Q: What does PBEsol give for WMoRuCo [Pmm2]?
A: The volume is 13.6 Å3/atom.

Task: estimate the r2SCAN result for FrAgCu2S2 [C2/c] (C2/c-ordered).
Answer: volume 29.7 Å3/atom

Q: What does LAK give for Nb2C [P-3m1] ((10-10) plane strained biaxially by +1.5%)?
A: The density of electronic states g(E) within roughly 0.2 eV on either side of the Fermi level is 0.291 states/eV per atom and the mean Fermi velocity ⟨vF⟩ is 3.714 10⁵ m/s.

Task: estimate the MACE-MPA-0 (machine-learned potential) result for Ti2Ni6B [Fm-3m].
Answer: wavenumber of the lowest-lying optical phonon at the Brillouin zone centre (negative if imaginary) 99.99 cm-1

Task: estimate the HSE06 result for CdO [Fm-3m] ((001) plane strained biaxially by +0.8%) (remark: doubtful).
Answer: computed direct band gap 2.098 eV
Experimentally, unstrained CdO (Fm-3m) has a smallest direct gap of 2.28 eV (100 K, thermoreflectance).

Q: What does PBEsol give for CaCo5 [P6/mmm]?
A: The transverse acoustic velocity vT in polycrystalline form is 2.822 km/s and the Debye temperature from elastic constants is 398.0 K.

Task: estimate the PET-OMat-S (machine-learned potential) result for ReRuIr4 [P2/m].
Answer: ΔHf -0.08 eV atom⁻¹

Q: What does PBE give for LaYMn4Si4 [P4/mmm]?
A: The largest on-site spin moment is 1.900 μ_B.

Task: estimate the HSEsol+SOC result for CaCu2Sn2 [Cmcm].
Answer: computed band gap Eg 0.00 eV

Q: What does PBEsol give for Fe2Rh8Zn2SnPb3 [I4/mmm] (uniaxially strained by -0.8% along [001])?
A: The volume is 15.2 Å3/atom.

Q: What does MACE-MPA-0 (machine-learned potential) give for CsFeSb [P4/nmm] (remark: doubtful: it relaxed to a cell whose proportions differ from the given one's by over 8%)?
A: The volume is 36.4 Å3/atom.

Q: What does LDA give for TiWPt2Al4 [Pmm2] ((001) plane strained biaxially by -3%)?
A: The density of electronic states g(E) within roughly 0.2 eV on either side of the Fermi level is 0.531 states/eV per atom.

Q: What does r2SCAN give for MoPd [Pm-3m]?
A: The volume is 15.5 Å3/atom.

Task: estimate the r2SCAN result for YRu2Cd3 [P6/mmm].
Answer: lattice constant a 5.464 Å, length of lattice vector c 4.614 Å, theoretical density 8.743 g cm⁻³, average nearest-neighbor distance 2.824 Å, shortest center-to-vertex distance in the Y coordination polyhedron 3.155 Å and longest Y bond length in the first coordination shell 3.155 Å

Task: estimate the vdW-DF3-opt2 result for C2H3P [Cmc2_1] (at a pressure of 1.5 GPa).
Answer: wavenumber of the lowest-lying optical phonon at the Brillouin zone centre (negative if imaginary) 93.79 cm-1

Task: estimate the AM05 result for TiMo2SiN2 [P4mm].
Answer: density of electronic states g(E) within roughly 0.2 eV on either side of the Fermi level 0.894 states/eV per atom

Task: estimate the r2SCAN result for ordered Hf0.5Ti1.5SiC3 [P3m1] ([11-20] axis strained by +2.4%, remaining dimensions unchanged).
Answer: computed band gap Eg 1.04 eV

Q: What does HSE06 give for CdMgO2 [Cmc21]?
A: The lattice constant a is 3.160 Å, the unit-cell edge length b is 12.71 Å, the length of lattice vector c is 5.191 Å, the theoretical density is 5.377 g cm⁻³ and the average nearest-neighbor distance is 2.035 Å.

Q: What does PET-OMat-S (machine-learned potential) give for YHfN2 [R-3m]?
A: The volume is 12.9 Å3/atom.

Q: What does PBE0-1/3 give for NaTbTe2 [R-3m]?
A: The volume is 31.9 Å3/atom.

Q: What does r²SCAN+D3(BJ) give for CaAu2GeS2Se2 [C2] (+2.4% biaxial strain in the (100) plane, other dimensions held)?
A: The hole effective mass (harmonic mean over directions) is 0.655 m0, the E(ε) − E(0) is 6.063 meV/atom and the direction-averaged in-plane stress σip (positive for tension) is 1.695 GPa.

Q: What does PBEsol give for UPS [P4/nmm]?
A: The density of electronic states g(E) within roughly 0.2 eV on either side of the Fermi level is 1.614 states/eV per atom, the spin polarisation in the vicinity of the Fermi level is 70.80 %, the G_Hill is 68.96 GPa, the Young's modulus (Voigt–Reuss–Hill average) is 172.7 GPa, the single-crystal elastic constant C11 is 201.8 GPa and the single-crystal elastic constant C12 is 123.4 GPa.

Q: What does r²SCAN50 give for Na4AuH3 [Fmmm]?
A: The computed band gap Eg is 3.76 eV.

Task: estimate the r2SCAN result for ordered Mg0.6Hg0.2Zn0.2S [R3m] ((11-20) plane strained biaxially by +0.5%).
Answer: volume 22.8 Å3/atom

Task: estimate the PET-OMat-S (machine-learned potential) result for NiPdHg2 [P4/mmm].
Answer: single-crystal elastic constant C44 50.42 GPa, Voigt-Reuss-Hill Poisson ratio ν_VRH 0.373, vL (polycrystal) 3.380 km/s, transverse acoustic velocity vT in polycrystalline form 1.519 km/s and Debye temperature from elastic constants 198.4 K

Q: What does GFN1-xTB (tight binding) give for GaAl4BP6 [Cm] (uniaxially strained by +2% along [010])?
A: The E(ε) − E(0) is 2.601 meV/atom and the axial stress under uniaxial loading (tensile positive) is 2.066 GPa.

Q: What does r²SCAN+D3(BJ)-ATM give for Ba2Cu2Cd2S5 [C2/m]?
A: The ΔHf is -1.31 eV atom⁻¹.

Q: What does HSE12 give for Ca2OsBiO6 [R-3] (-3% biaxial strain in the (0001) plane) (remark: doubtful: the result may have an error that comes from the set-up or the analysis)?
A: The median photon energy hν for optical transitions is 7.538 eV.

Task: estimate the r²SCAN+rVV10 result for Cr2MoCo5 [Cmmm].
Answer: ΔHf 0.32 eV atom⁻¹

Q: What does rVV10 give for C14H8N2 [P2_1] (at a pressure of 1.5 GPa) (remark: doubtful: two programs disagree under rVV10)?
A: The electron effective mass is 2.15 m0.

Q: What does HISS+SOC give for Ag2NiAu [P4/mmm]?
A: The mean Fermi velocity ⟨vF⟩ is 8.381 10⁵ m/s.

Task: estimate the HSE06 result for Cs2PbTe2 [Ibam] ((001) plane strained biaxially by +2.4%).
Answer: computed band gap Eg 2.07 eV